DFT results

cubic perovskite KTaO₃ / r2SCAN0 / rigidity modulus μ of the isotropic aggregate 145 GPa / Young's modulus (isotropic average) 358 GPa / polycrystalline Poisson's ratio ν 0.235 / elastic modulus C11 496 GPa / elastic modulus C12 90.3 GPa / elastic modulus C13 90.3 GPa [lab value: shear modulus = 124 GPa, Young's modulus = 316 GPa, Poisson's ratio = 0.27, C11 = 434.4 GPa (cubic perovskite, single crystal, Brillouin scattering), C12 = 102.7 GPa (cubic perovskite, single crystal, Brillouin scattering)]
alpha-As / vdW-DF-cx / B0 54 GPa [lab value: bulk modulus = 63.1 GPa (298 K)]
ZnAs (Pbca) / DFT (PBEsol) / a-axis length 5.626 Å / unit cell dimension b 7.204 Å / cell parameter along the c axis 7.503 Å [lab value: a = 5.679, b = 7.277, c = 7.559 Å (powder, X-ray diffraction, on the paper's own axes)]
NaSi3BO8 (P-1) / revTPSS / elastic modulus C33 104 GPa / elastic modulus C44 54.9 GPa / elastic modulus C66 34.3 GPa
KSi₂P₃ (C2/c) / vdW-DF-cx / ΔHf -0.37 eV/atom
mullite-type PbAlO(BO₃) / DFT (r2SCAN) / ΔHf -2.53 eV/atom
cubic diamond (C) / AM05 / calculated band gap 4.04 eV [lab value: band gap = 5.5 eV (diamond)]
rhombohedral Bi2Se3 (R-3m) / vdW-DF-cx / rigidity modulus μ of the isotropic aggregate 23.2 GPa / Young's modulus (isotropic average) 57.7 GPa / polycrystalline Poisson's ratio ν 0.245 / elastic modulus C11 85.6 GPa / elastic modulus C12 24.0 GPa / elastic modulus C13 24.3 GPa [lab value: Bi2Se3 (R-3m): Young's modulus = 58.6 GPa (thin film on sapphire, approximate value)]
o-SiP / revTPSS / calculated direct gap Eg^dir 1.73 eV [lab value: band gap = 1.71 eV]
Sr4V2O4(Se2O5)(SeO3)4 (Fdd2) / revPBE+D3 / a-axis length 12.243 Å / unit cell dimension b 25.175 Å / cell parameter along the c axis 12.836 Å [lab value: a = 12.158, b = 25.161, c = 12.859 Å (296 K, diffraction, on the paper's own axes)]
Pd3Si (Pnma) / DFT (r2SCAN) / ΔHf -0.60 eV/atom [lab value: formation enthalpy = -253 kJ/mol (298 K)]
Ca₃ZrSi₂O₉ (P2₁/c) / PBE+D3 (remark: of the electrons alone, at long wavelengths) / index of refraction (n) 1.82 / Δn 0.0286 [lab value: refractive index = 1.658 (baghdadite, single crystal, at 589 nm, middle principal value, natural, about 11% Ti on Zr site)]
pseudobrookite-type MgTi₂O₅ / AM05 / calculated direct gap Eg^dir 2.87 eV [lab value: band gap = 3.6 eV (298 K)]
rock-salt LiBr / optB88-vdW / elastic modulus C33 49.2 GPa / elastic modulus C44 20.7 GPa / elastic modulus C66 20.7 GPa [lab value: C44 = 19.1 GPa (single crystal, 298 K)]
SmPd2Al3 (P6/mmm) / BEEF-vdW / ΔHf -0.82 eV/atom
D022 VAl₃ / revPBE / ΔHf -0.28 eV/atom [lab value: formation enthalpy = -111 kJ/mol (at 298 K, by calorimetry)]
LiNb3O8 (P21/c) / PBE+D3 / a-axis length 7.497 Å / unit cell dimension b 5.024 Å / cell parameter along the c axis 15.317 Å / unit-cell angle β 107.23 degrees [lab value: a = 7.459, b = 5.034, c = 15.27 Å (crystal structure determination, on the paper's own axes)]
MgAl₂O₄ spinel / DFT (PBEsol) (remark: of the electrons alone, at long wavelengths) / index of refraction (n) 1.77 / Δn 0.000 [lab value: refractive index = 1.72 (mean index)]
gamma-Si₃N₄ / DFT (r2SCAN) / a-axis length 7.730 Å [lab value: a = 7.732 Å (cubic spinel (c-Si3N4), 0 K, synchrotron x-ray powder diffraction)]
Ni₃Sn₄ (C2/m) / DFT (r2SCAN) / B0 113 GPa
NaCl-type UN / HSEsol / ΔHf -1.66 eV/atom [lab value: formation enthalpy = -290.5 kJ/mol, or -1.505 eV/atom (calorimetry)]
GdPt (Pnma) / r2SCAN+D4 / atomic volume 22.4 Å3/atom [lab value: volume = 22.25 Å³/atom (diffraction)]
M'-type YTaO₄ / hybrid DFT (HSE06) / calculated band gap 5.76 eV [lab value: optical gap = 5.1 eV (at an unstated temperature, from absorption and luminescence, on a powder)]
CdSiP₂ chalcopyrite / DFT (r2SCAN) / cohesive energy 3.42 eV/atom
rock-salt BaS / DFT (r2SCAN) / a-axis length 6.448 Å [lab value: a = 6.39 Å (rock salt)]
Co₂Si (Pnma) / OFR2 / total magnetic moment per atom 0.32 μB/atom
bcc Fe (Im-3m) / r2SCAN+D4 / B0 180 GPa [lab value: bulk modulus = 172 GPa (polycrystal, 298 K)]
fangite (Tl₃AsS₄) / r2SCAN+D3 (remark: D3 may have made this false) / a-axis length 9.029 Å / unit cell dimension b 11.066 Å / cell parameter along the c axis 9.270 Å [lab value: a = 8.894, b = 10.855, c = 9.079 Å (diffraction, on the paper's own axes)]
wurtzite CdS (P6₃mc), at the r2SCAN+rVV10 geometry / DD-r2SCANH with spin-orbit coupling / calculated band gap 2.74 eV [lab value: band gap = 2.45 eV (298 K)]
cadmium thiogallate (CdGa₂S₄) / DFT (LDA) / atomic volume 21.3 Å3/atom [lab value: volume = 22.37 Å³/atom (diffraction)]
Na₂SrGeS₄ (R3c) / AM05 / a-axis length 23.717 Å / cell parameter along the c axis 6.944 Å [lab value: a = 23.543, c = 6.946 Å (296 K, diffraction)]
Sn₂Ta₂O₇ (Fd3̄m) / revPBE+D3 / atomic volume 13.8 Å3/atom [lab value: volume = 13.04 Å³/atom (diffraction)]